First-principles data

vdW-DF-cx run on TiZrS3Se (P3m1, #156), S-site Sb (Sb_S) (site 3 of 3), 1 of 12 replaced (remark: doubtful) finished: net μ_spin per cell = 0.273 μB, largest on-site spin moment = 0.060 μB
GGA-PBE run on Ta2CrSi6 (C222) finished: electronic DOS in a window of about ±0.2 eV centered on the Fermi energy = 0.387 states/eV per atom
rSCAN run on rhombohedral MoS2, nanosheet, thickness 1 layer finished: CBM effective mass = 0.44 m₀
r²SCAN run on Fe(111) surface (Fm-3m, #225), 15.7 Å thick layer (remark: doubtful) finished: vacuum work function = 5.22 eV [measured: Fe (Im-3m): work function = 4.81 eV ((111) face)]
MEAM (force field) run on Al4Ni3 (C2/m, #12) (remark: doubtful: it relaxed to a cell whose proportions differ from the given one's by over 8%) finished: bulk modulus B = 114 GPa
GGA-PBEsol run on SrPd2AsP (I4mm), neutral As-on-P antisite, 25-atom cell finished: electronic DOS in a window of about ±0.4 eV centered on the Fermi energy = 0.410 states/eV per atom
PBE+D3(BJ) run on BiSbBr6 (R3, #146), nanosheet, 3-layer-thick film finished: average nearest-neighbor distance = 2.835 Å, geometric thickness (center to center of the outermost atoms) = 16.11 Å, mean interlayer spacing ⟨d⟩ = 6.393 Å
HSE06@PBE run on Ga2TeSe (P-3m1, #164), nanosheet, 3-layer-thick film finished: calculated E_g = 1.42 eV [measured: GaTe0.5Se0.5 (alloy, monoclinic, C2/m): band gap = 1.8 eV (nanostructure, photoluminescence)]
GGA-PBE run on MnVO4 (Pmn21), neutral O vacancy (next to 2 Mn and 1 V), 24-atom cell finished: avg. 1NN radial relaxation around the defect (+ outward, − inward) = 0.114 Å, largest host-atom relaxation distance = 0.217 Å
GGA-PBE run on TaPO(010) surface (P2_1/c, #14), 5.7 Å thick layer finished: E_vac − E_VBM = 4.84 eV
GGA-PBEsol run on Ga2CoO4 (Fd-3m, #227), neutral Li in an interstitial position (Li_i), simulation box of 28 atoms (remark: doubtful: the moment doesn't fit the electron count, so bands are partly filled on this k-mesh) finished: calculated HOMO-LUMO energy gap ΔE_HL = 0.000 eV
LDA run on L12 Ni3Fe (Pm-3m), (111) surface, 4.0 Å film (remark: doubtful: it includes the strain energy of another functional's geometry) finished: γ_surf = 2.56 J m-2